Simulation summary

OFR2 gives C15 Co2Ta a volume per atom of 12.3 Å³ per atom. In experiments on it, the volume is 12.59 Å³/atom (diffraction). B3LYP gives B12H10O24Zn (P2_1/c, no. 14) a volume per atom of 9.3 Å³ per atom. Experiment gives it a volume of 8.94 Å³/atom (296 K, diffraction). r²SCAN gives chalcopyrite AgGaS2 (I-42d) a volume per atom of 21.5 Å³ per atom. Experiment gives it a volume of 21.15 Å³/atom (diffraction). vdW-DF3-opt2 predicts that the yttrium telluride YTe3 (Cmcm, no. 63) has a volume per atom of 29.8 Å³ per atom. r²SCANh predicts that rock-salt CoO (Fm-3m) has a volume per atom of 9.5 Å³ per atom. When it is measured, the volume is 9.68 Å³/atom (diffraction). HSE06+D3 predicts that pyrite-type NiSe2 (Pa-3, no. 205) (remark: D3 may have made this false) has a volume per atom of 17.8 Å³ per atom. In the lab, it shows a volume of 17.67 Å³/atom (diffraction). r²SCAN gives C15 Fe2Gd a volume per atom of 16.8 Å³ per atom. r²SCAN+D3 predicts that the sodium boride NaB15 (Imma, no. 74) has a volume per atom of 7.8 Å³ per atom. As measured, NaB15 (Imma) has a volume of 7.92 Å³/atom (diffraction). HSE06+D3 predicts that dioptase (CuSiO3·H2O) has a volume per atom of 9.8 Å³ per atom. Experimentally, it has a volume of 9.99 Å³/atom (diffraction). vdW-DF-cx gives tetragonal ADA (AsH6NO4) a volume per atom of 9.4 Å³ per atom. Experimentally, it has a volume of 9.53 Å³/atom (diffraction). r²SCANh predicts that the lithium niobium oxide LiNb3O8 (P2_1/c, no. 14) has a volume per atom of 11.4 Å³ per atom. In the lab, it shows a volume of 11.39 Å³/atom (diffraction). RPBE predicts that KCu3S2 (C2/m) has a volume per atom of 19.4 Å³ per atom. In experiments on it, the volume is 18.23 Å³/atom (diffraction).